Calculated properties

According to DFT-HSE06, orthorhombic CuZnGa2 intermetallic [#63] (-2% biaxial strain in the (010) plane) has a mean atomic volume of 15.5 A^3/atom.

At the DFT-PBEsol level, tetragonal HoNaRbKF6 [#129] shows a mean atomic volume of 17.7 A^3/atom.

According to r2SCAN+D3(BJ), triclinic C18H10F2N2Te4 [#2] has a mean atomic volume of 12.5 A^3/atom.

At the DFT-PBEsol level, tetragonal Rh8Fe2ScZrMg4 [#139] shows a mean atomic volume of 14.7 A^3/atom.

According to DFT-r2SCAN, MnCr4Al [F-43m] has a mean atomic volume of 12.4 A^3/atom.

According to DFT-PBEsol, CrGaF6 [R-3] has a mean atomic volume of 11.7 A^3/atom.

At the DFT-HSE06 level, tetragonal Y2Cu2In intermetallic [#127] (+1.6% uniaxial strain along [110]) shows a mean atomic volume of 21.6 A^3/atom.

According to DFT-r2SCAN, tetragonal La2GdAg intermetallic [#139] has a mean atomic volume of 31.2 A^3/atom.

According to PET-OMAD-S (machine-learned potential), orthorhombic La4Au3Li intermetallic [#25] (remark: doubtful: it relaxed to a cell whose proportions differ from the given one's by over 8%) has a mean atomic volume of 26.6 A^3/atom.

According to DFT-PBEsol, orthorhombic MnNi5Ga6 intermetallic [#71] (remark: not the ground state) has a mean atomic volume of 12.0 A^3/atom.

At the MS0 level, cubic PtSn intermetallic [#221] shows a mean atomic volume of 18.0 A^3/atom. As measured, PtSn (P63/mmc) has a volume of 19.81 Å³/atom (diffraction).

According to CHGNet 0.3.0 (machine-learned potential), monoclinic Mg2Ge3ZnS6 [#10] (at 9 GPa) has a mean atomic volume of 16.6 A^3/atom.

At the DFT-PBEsol level, W2Mo2Ni [P1] (remark: doubtful: it relaxed to a cell whose proportions differ from the given one's by over 8%) shows a mean atomic volume of 14.7 A^3/atom.

According to DFT-r2SCAN, tetragonal SnCs2Br4I2 [#139] has a mean atomic volume of 40.1 A^3/atom.

According to DFT-PBEsol, monoclinic BiAu4Ca2Ba2Sb3 [#8] has a mean atomic volume of 27.2 A^3/atom.

According to DFT (LDA), beta-tungsten has a mean atomic volume of 15.7 A^3/atom. In experiments on it, the volume is 16.42 Å³/atom (diffraction).